DFT results

BeCd2HgTe4 (space group Pm) | PBE | shortest distance from Hg to its first shell of neighbours: 2.849 Å | longest distance from Hg to its first shell of neighbours: 2.872 Å
SrTiO3 (strontium titanium oxide) (space group Amm2) | r2SCAN (remark: without LO-TO splitting) | highest zone-center phonon frequency: 549 cm-1; vs experimental value: SrTiO3 (cubic perovskite, Pm-3m): highest zone-centre phonon 546 cm⁻¹ (earlier experimental reports)
ordered InGa0.5Al0.5S3 (space group R3), R3 configuration, 62% heteroatomic pairs | PBEsol | computed band gap: 0.79 eV
L12 scandium trialuminide | revPBE | density of states within about 0.2 eV of the Fermi level: 0.325 states/eV per atom | mean Fermi velocity: 7.240 10⁵ m/s
SnMoN2Br2 (space group P-6m2) | PBE | density: 5.048 g/cm³ | mean distance to the nearest neighbour: 2.315 Å | lattice constant a: 3.465 Å | lattice constant c: 12.73 Å | mean distance from the Sn site to its 6 nearest neighbours: 2.945 Å
CoMnSb (space group I-4m2) | PBEsol (remark: not the ground state) | density: 8.196 g/cm³ | mean distance to the nearest neighbour: 2.494 Å | lattice constant a: 4.091 Å | lattice constant c: 5.706 Å | mean distance from the Co site to its 8 nearest neighbours: 2.494 Å
AsNY2 (space group P3m1), lattice fixed to that of La2NAs | PBEsol | mean distance to the nearest neighbour: 2.491 Å | mean distance from the Y site to its first shell of neighbours: 2.476 Å
In5Al3N4P4 (space group P3m1), +1% biaxial strain in the (0001) plane | PBE | strain normal to the (0001) plane: -0.626 %